Calculated properties

According to r2SCAN, Co2 Sb1 Te1 (P-6m2, #187) has a spin-wave stiffness of 770 meV Å² and an exchange stiffness A of 11 pJ/m.

At the GW (G₀W₀@r2SCAN) level, delafossite CuGaO2 (R-3m) shows a calculated minimum direct energy gap of 3.67 eV, a calculated band gap including spin-orbit coupling of 2.44 eV and a calculated direct band gap with SOC of 3.62 eV. Experimentally, it has a band gap of 2.55 eV (powder, optical absorption). Experimentally, CuGaO2 (Pna21) has a band gap of 1.47 eV (powder, diffuse reflectance absorption edge).

At the r2SCAN shifted to the HSE06 gap level, Li8RhO6 (R-3) shows an absorption coefficient at 589 nm from direct transitions of 19 per μm.

At the r2SCAN+rVV10 and r2SCAN level, ZnAl2Te3Se (P1) shows a h⁺ polaron eff. mass of 0.63 mₑ.

At the r2SCAN level, Ba4 C4 F2 Mg1 N8 (P21/c, #14) (calculated at 300 K) shows a 90% quantile of the κL-weighted phonon frequency distribution for a 100 nm grain size of 161 cm^-1.

At the r2SCAN level, the 197Au Mössbauer spectrum of AuGeP2 (I-42d) shows a quadrupole splitting (QS) at the Au site of 0.85 mm/s, an electric field gradient Vzz at Au of 8.04 ×10²¹ V/m² and an EFG asymmetry parameter η at the Au site of 0.00.

According to r2SCAN with spin–orbit coupling, TiV (P4/nmm) has a titanium orbital moment m_orb for S ∥ c of -0.010 Bohr magnetons.

At the r2SCAN+rVV10 with HSE06 band edges level, F_O in kermesite (Sb2OS2) (Wyckoff 2i, x = 0.03, y = 0.4, z = 0.07, growth conditions giving the defect its lowest formation energy) (remark: further charges may be stable) shows a formation energy ΔEf with the Fermi level at the center of the bandgap of -0.03 eV.

According to r2SCAN+rVV10, Cl18 Ta6 Y1 (R-3, #148) has a calculated band-gap energy of 0.28 eV.

At the r2SCAN level, Ca8 In2 Sn1 (C2/m, #12) shows an EFG asymmetry parameter η at the In site of 0.51, an electric field gradient Vzz at Sn of -8.07 ×10²¹ V/m² and an EFG asymmetry parameter η at the Sn site of 0.60.

According to r2SCAN shifted to the HSE06 gap, CaBiF6 (R-3) has an ordinary refractive index at 589 nm of 1.46 and a c-axis refractive index at 589 nm of 1.42.

At the r2SCAN level, Au-197 Moessbauer spectrometry of Au1 P1 Sn2 (R3m, #160) shows a quadrupole splitting (QS) at the Au site of -1.02 mm/s, an electric field gradient Vzz at Au of -9.58 ×10²¹ V/m² and an EFG asymmetry parameter η at the Au site of 0.00.